Br1 Cl5 Pt3 (Cm) was studied in DFT-HSE06, where its theoretical smallest direct gap equals 2.46 eV.

Hf3 N5 Sc1 (Cm) was studied in DFT-HSE06, where its theoretical smallest direct gap equals 2.05 eV.

As measured, O2 Zr1 (monoclinic, P21/c) has a smallest direct gap of 5.3 eV (electron energy loss spectroscopy) and a density of 5.7 g/cm³ (given as specific gravity). O2 Zr1 (P-3m1) was studied in HSE06+D3, where its theoretical smallest direct gap equals 6.04 eV and its theoretical density equals 5.03 g/cm^3.

Li5 Se3 Tl1 (Cm) was studied in HSEsol, where its theoretical smallest direct gap equals 1.98 eV, its theoretical density equals 4.31 g/cm^3 and its energy relative to competing phases equals 82 meV/atom.

NaErSe2 (Fd-3m) was studied in DFT-PBE (remark: 4f levels left out), where its theoretical smallest direct gap equals 1.83 eV.

Within DFT-HSE06, Li4HgAs2 (P63/mmc) is found to have a theoretical smallest direct gap of 1.32 eV.

Ag1 I2 (R-3m) was studied in DFT-HSE06, where its theoretical smallest direct gap equals 1.06 eV.

Within DFT-HSE06, Bi2 K2 La1 Li1 (P-4m2) is found to have a theoretical smallest direct gap of 1.42 eV.

CsMnCl3 (Pm-3m) was studied in r²SCAN+U, where its theoretical smallest direct gap equals 4.75 eV.

Br2 I1 Sc2 (C2/m) was studied in HSEsol, where its theoretical smallest direct gap equals 1.24 eV, its theoretical density equals 4.03 g/cm^3 and its energy relative to competing phases equals 11 meV/atom.

Ba2InBr5 (I4/mcm) was studied in DFT-HSE06, where its theoretical smallest direct gap equals 4.00 eV.

EuGaAlS4 (Ama2) was studied in DFT-r2SCAN, where its theoretical smallest direct gap equals 0.90 eV.

Within DFT-r2SCAN, Cu1 Rb3 S4 Zr1 (C2) is found to have a theoretical smallest direct gap of 2.20 eV.

Experimentally, H1 La1 O2 (monoclinic, P21/m) has a density of 5360 kg/m³. H1 La1 O2 (Pca2_1) was studied in DFT-HSE06, where its theoretical smallest direct gap equals 5.99 eV and its theoretical density equals 5.52 g/cm^3.

As measured, As2 Mg3 (cubic, Ia-3) has a band gap of 2.6 eV. As2 Mg3 (P-4m2) was studied in BEEF-vdW, where its theoretical smallest direct gap equals 1.08 eV.

BaFe2O4 (P6322) was studied in DFT-HSE06, where its theoretical smallest direct gap equals 4.82 eV.

Within DFT-HSE06, NaLi3(SO4)2 (R-3m) is found to have a theoretical smallest direct gap of 7.69 eV and a theoretical density of 2.92 g/cm^3.

ZnGaAsTe (Pmm2) was studied in DFT-HSE06, where its theoretical smallest direct gap equals 1.43 eV.

Within r²SCAN+rVV10, H4 Lu1 Na1 O8 Si2 (P2_1) is found to have a theoretical smallest direct gap of 6.22 eV.

Within r²SCAN+rVV10, K3 Nb1 O6 (Fmm2) is found to have a theoretical smallest direct gap of 4.18 eV.

Measurements on Ag1 Au1 S1 (petrovskaite) find a density of 9.44 g/cm³ (X-ray density). Ag1 Au1 S1 (Cmcm) was studied in HSE06+D3, where its theoretical smallest direct gap equals 1.63 eV, its theoretical density equals 9.46 g/cm^3 and its energy relative to competing phases equals 11 meV/atom.

Within HSEsol, Cs2 I3 Rb1 (P-3m1) is found to have a theoretical smallest direct gap of 4.79 eV and a theoretical density of 4.52 g/cm^3.

Cs2Na2PbTe4 (P42/mcm) was studied in DFT-HSE06, where its theoretical smallest direct gap equals 1.10 eV.

Measurements on Ca3 Cl2 Fe2 O5 (I4/mmm) find a band gap of 2.08 eV (ellipsometry). Ca3 Cl2 Fe2 O5 (Cmme) was studied in r²SCAN+U, where its theoretical smallest direct gap equals 2.61 eV.

When K2 O3 Ti1 (orthorhombic, Cmcm) is measured, the density is 3.1 g/cm³ (298 K). Within r²SCANh, K2 O3 Ti1 (Cmc2_1) is found to have a theoretical smallest direct gap of 5.29 eV and a theoretical density of 2.54 g/cm^3.

Al1 F6 Mo1 (R-3) was studied in DFT-r2SCAN, where its theoretical smallest direct gap equals 3.53 eV.

Within DFT-HSE06, O9 Sr4 Ta2 (P321) is found to have a theoretical smallest direct gap of 5.68 eV.

Within DFT-HSE06, ordered K1.25Na0.75O (I-42m) is found to have a theoretical smallest direct gap of 3.22 eV and a theoretical density of 2.42 g/cm^3.

Li1 Mn1 P1 (P4_222) was studied in DFT-HSE06, where its theoretical smallest direct gap equals 1.67 eV.

Within DFT-PBE, Ba2 Lu1 O6 Pa1 (Fm-3m) is found to have a theoretical smallest direct gap of 3.30 eV.

Within DFT-r2SCAN, K1 O5 Rb1 Sr1 W1 (C2/m) is found to have a theoretical smallest direct gap of 3.60 eV.

In experiments on F3 Y1 (orthorhombic, Pnma), the density is 5 g/cm³. F3 Y1 (P-3m1) was studied in DFT-HSE06, where its theoretical smallest direct gap equals 10.01 eV, its theoretical density equals 4.13 g/cm^3 and its energy relative to competing phases equals 30 meV/atom.